Task: estimate the RPA@r2SCAN result for NaAlSiO4 [I-4] (remark: doubtful: it includes the strain energy of another functional's geometry).
Answer: formation enthalpy -3.05 eV per atom
Experiment gives NaAlSiO4 (nepheline, P63) a formation enthalpy of -3.0951 eV/atom (298 K).

Q: What does GLLB-SC give for Xe [Im-3m, #229]?
A: The CBM effective mass is 0.48 m_e.

Task: estimate the PET-MAD-S 1.6 (machine-learned potential) result for HgK2SiTe4 [I-42m, #121].
Answer: modulus of rigidity (Hill average) 10.79 GPa, VRH Young's modulus 27.21 GPa, elastic stiffness constant C11 30.24 GPa, elastic stiffness constant C12 13.27 GPa, elastic stiffness constant C13 7.68 GPa and elastic stiffness constant C33 55.91 GPa

Q: What does OFR2 give for FeGeIrMo [F-43m, #216] (remark: not the ground state)?
A: The net magnetic moment μ is 0.68 μ_B/atom.

Task: estimate the GGA-PBEsol result for Ru3Ti4 [R-3, #148].
Answer: lowest optical-branch frequency at the BZ center (negative for an imaginary mode) 164.4 1/cm

Task: estimate the r²SCAN result for CdMgTe2 [P4/mmm, #123].
Answer: elastic stiffness constant C13 33.64 GPa, elastic stiffness constant C33 89.68 GPa, elastic stiffness constant C44 26.88 GPa, Hill-averaged Poisson ratio 0.276, polycrystalline longitudinal elastic wave velocity vl 3.858 km/s and isotropic aggregate VS 2.144 km/s

Q: What does HSE give for Cd4STe3 [P3m1, #156]?
A: The calculated smallest direct gap is 1.107 eV.

Task: estimate the HISS result for C10H18Br2N4S2Sn [P-1, #2] (-2.4% axial strain in the [010] direction) (remark: doubtful: the cells may differ in a second way, such as a distortion that only some of them made, so their differences needn't come from the stated change).
Answer: calculated band gap 4.92 eV

Q: What does MACE-MPA-0 (machine-learned potential) give for Bi4O9Y2 [C2/m, #12]?
A: The bulk modulus K is 85 GPa.

Task: estimate the HSE12s result for SnTi3 [Pm-3m, #221] (biaxially strained by -0.8% in the (001) plane).
Answer: energy difference ΔE with respect to the unstrained lattice 0.465 meV per atom and mean biaxial stress (tension positive) -0.703 GPa

Q: What does r2SCAN+rVV10 give for CF4 phase II (biaxially strained by +1.5% in the (001) plane)?
A: The energy difference ΔE with respect to the unstrained lattice is 0.349 meV per atom and the mean biaxial stress (tension positive) is 0.290 GPa.

Task: estimate the GGA-PBEsol result for Mn2N3Sr [Cmcm, #63] (biaxially strained by -2.25% in the (010) plane).
Answer: DOS within ~0.4 eV of EF 0.618 states/eV per atom, energy difference ΔE with respect to the unstrained lattice 10.38 meV per atom and mean biaxial stress (tension positive) -4.459 GPa

Q: What does PET-OMat-S (machine-learned potential) give for ScPd5Ge2 [Immm]?
A: The modulus of rigidity (Hill average) is 30.94 GPa, the VRH Young's modulus is 85.91 GPa, the Hill-averaged Poisson ratio is 0.388, the polycrystalline longitudinal elastic wave velocity vl is 4.363 km/s, the isotropic aggregate VS is 1.865 km/s and the Debye temperature derived from elastic moduli is 244.8 K.

Q: What does r²SCAN give for BaC2CoO6 [R-3m, #166] (FM state)?
A: The net magnetic moment μ is 0.30 μ_B/atom.

Task: estimate the HSE06+D3 result for C6H16Al2Cl4N2 [P-1, #2].
Answer: lattice parameter along the a axis 6.750 Å, b-axis lattice constant 7.322 Å, c-axis length 8.081 Å, D_calc 1.510 g/cm³ and mean distance to the closest neighbouring atom 1.310 Å

Q: What does mBEEF give for Nb7Ru [Im-3m, #229] (+3% axial strain in the [001] direction)?
A: The DOS within ~0.2 eV of EF is 1.034 states/eV per atom.

Task: estimate the WC result for Br2I2K2Te [Pmmn, #59] (remark: doubtful).
Answer: hole effective mass mh* harmonically averaged over directions 3.961 m_e

Task: estimate the MACE-MPA-0 (machine-learned potential) result for H4K2O10S2Sn [P-1, #2].
Answer: modulus of rigidity (Hill average) 7.53 GPa, VRH Young's modulus 20.35 GPa, Hill-averaged Poisson ratio 0.351, polycrystalline longitudinal elastic wave velocity vl 3.533 km/s, isotropic aggregate VS 1.694 km/s and Debye temperature derived from elastic moduli 234.5 K

Q: What does r²SCAN give for In4BAs4Sb [R3m]?
A: The D_calc is 5.500 g/cm³, the mean distance to the closest neighbouring atom is 2.502 Å, the lattice parameter along the a axis is 4.224 Å, the c-axis length is 52.25 Å and the mean In-site bond distance (CN = 4) is 2.654 Å.

Task: estimate the PET-MAD-S 1.6 (machine-learned potential) result for BCd2Pd6 [Fm-3m, #225].
Answer: lowest optical-branch frequency at the BZ center (negative for an imaginary mode) 80.05 1/cm

Q: What does LDA give for Ag6CdGe [P4/mmm, #123]?
A: The DOS within ~0.2 eV of EF is 0.275 states/eV per atom.

Task: estimate the mBEEF result for Fe3Sn [P6_3/mmc, #194].
Answer: DOS within ~0.2 eV of EF 0.550 states/eV per atom, spin polarisation of the electronic states near the Fermi level -27.14 % and highest spin magnetic moment among all atomic sites 2.546 μ_B
As measured, it has an ordered moment of 2.27 μB (single crystal, for Fe, 2 K, SQUID saturation magnetisation per Fe).

Task: estimate the LDA result for V4AgAuS8 [Cm] (at 1.5 GPa).
Answer: calculated band gap 0.00 eV

Q: What does GGA-PBEsol give for Ir2GaB [Cmcm]?
A: The average volume per atom is 12.3 Å^3/atom.